Computed values

Crystal, Symmetry, System, Method, Remark, Result, measured
cubic Ga4Sb3P, #215, -, DFT (LDA), -, lowest zone-center optical phonon frequency (negative if imaginary) 58.41 cm-1, -
trigonal BaLaAu2Zn2, #164, -, PET-OMAD-S (machine-learned potential), -, C44 11.57 GPa; Poisson's ratio (Hill) 0.365; longitudinal wave speed cL in a polycrystal 2.875 km s⁻¹; transverse acoustic velocity vT in polycrystalline form 1.327 km s⁻¹; Debye temperature derived from elastic moduli 152.8 K, -
MgHgO2, R-3m, -, DFT-PBEsol, without LO-TO splitting, ω_max(Γ) 669 cm-1, -
monoclinic CoPt3, #12, "under biaxial strain of +3.6% in the (001) plane, other dimensions fixed", MEAM (force field), -, strain energy 59.30 meV/atom; average of the two in-plane principal stresses (tension taken as positive) 16.55 GPa, -
rhombohedral SnGeO3, #160, -, WC, -, formation energy per atom -1.3 eV/atom, -
Ba8NiPt3, R-3m, -, DFT-HSE06, -, calculated electronic band gap 0.0 eV, -
trigonal BaMnWO6, #149, uniaxial [11-20] strain of -2%, DFT-r2SCAN, -, largest on-site spin moment 2.637 μ_B; strain energy 2.591 meV/atom; σ_uniaxial (tensile > 0) -2.823 GPa, -
tetragonal LiSrSb, #129, in the LiBaSb lattice, DFT-HSE06, -, calculated minimum direct energy gap 1.464 eV, -
La4Zn2O, I4/mmm, -, DFT-PBEsol, -, mass per unit volume 6.459 g/cm3; mean NN distance 2.643 angstrom; cell parameter a 4.980 angstrom; c-axis lattice parameter 14.56 angstrom; mean Zn-site bond distance (CN = 5) 3.023 angstrom, -
tetragonal MoAu3Zn2, #123, -, PET-OMat-S (machine-learned potential), without LO-TO splitting, ω_max(Γ) 179 cm-1, -
Ti2N2S, I4/mmm, -, PBEsol+DMFT, -, largest persistent d-electron local moment in the paramagnet 0.039 μ_B; largest instantaneous d-shell magnetic moment 1.337 μ_B, -
tetragonal Ti2FeIr2NiAl2, #115, -, DFT-HSE06, -, lowest zone-center optical phonon frequency (negative if imaginary) 129.0 cm-1, -
trigonal scandium(III) selenide, #164, -, rev-vdW-DF2, -, bulk elastic modulus 34 GPa, -
MgLaPd2Ge2, P-3m1, -, SevenNet-l3i5 (machine-learned potential), -, Hill-averaged shear modulus GH 23.50 GPa; VRH-averaged elastic modulus E 64.81 GPa; C11 147.0 GPa; C12 79.24 GPa; C13 60.53 GPa; C33 117.8 GPa, -
orthorhombic NaAuS2, #47, -, DFT (LDA), -, calculated electronic band gap 0.0 eV, -
rutile stannic oxide, -, uniaxial [001] strain of -1%, MACE-MPA-0 (machine-learned potential), -, strain energy 1.038 meV/atom; σ_uniaxial (tensile > 0) -2.669 GPa, -
rhombohedral LiFeF6, #148, -, DFT-HSE06, -, atomic volume 12 Å^3/atom, -
orthorhombic Ga3AlP3Sb, #38, -, M08-HX, -, calculated minimum direct energy gap 3.140 eV, -
tetragonal BaNi2Si2O7, #139, -, HISS, not the ground state, atomic volume 10 Å^3/atom, -
trigonal KLiPdCl6, #149, "under biaxial strain of -2.4% in the (11-20) plane, other dimensions fixed", DFT-HSE06, -, calculated electronic band gap 2.7 eV, -
cubic HfPtNiZn, #216, (111) plane strained biaxially by +2%, DFT-r2SCAN, -, DOS within ~0.2 eV of EF 0.536 states/eV per atom; mean Fermi velocity ⟨vF⟩ 5.402 10⁵ m/s; strain energy 9.817 meV/atom; average of the two in-plane principal stresses (tension taken as positive) 5.227 GPa, -
trigonal Ga2AlNAs2, #156, -, DFT-PBEsol, -, atomic volume 19 Å^3/atom, -
cubic AlAgCu4, #216, -, r²SCAN+SOC, -, formation energy per atom 0.0 eV/atom, -
cubic manganese(II) hexafluorotitanate, #225, uniaxial [111] strain of +2%, MS-B86bl, -, largest on-site spin moment 4.628 μ_B; strain energy 0.816 meV/atom; σ_uniaxial (tensile > 0) 0.871 GPa, -
tetragonal AgGaAl5, #123, -, HISS+SOC, -, atomic volume 18 Å^3/atom, -
orthorhombic HfSn3Zr4P2, #69, -, DFT-r2SCAN, -, atomic volume 24 Å^3/atom, -
tetragonal strontium molybdate, -, -, r²SCAN+D3(BJ)-ATM, -, calculated electronic band gap 4.2 eV, -
Nb, Fddd, -, DFT-r2SCAN, without LO-TO splitting, ω_max(Γ) 226 cm-1, -
zinc-blende cadmium telluride, -, -, r²SCAN+SOC, -, atomic volume 35 Å^3/atom, volume = 34.01 Å³/atom (diffraction)
RbSnAs, P3m1, -, DFT-HSE06, -, calculated minimum direct energy gap 0.693 eV, -
orthorhombic Zn2Cd3SSe4, #44, (001) plane strained biaxially by -0.75%, DFT-PBEsol, -, lowest zone-center optical phonon frequency (negative if imaginary) 35.81 cm-1, -
orthorhombic Ag3Au5, #38, -, DFT-PBEsol, -, longitudinal wave speed cL in a polycrystal 3.541 km s⁻¹; transverse acoustic velocity vT in polycrystalline form 1.544 km s⁻¹; Debye temperature derived from elastic moduli 202.5 K, -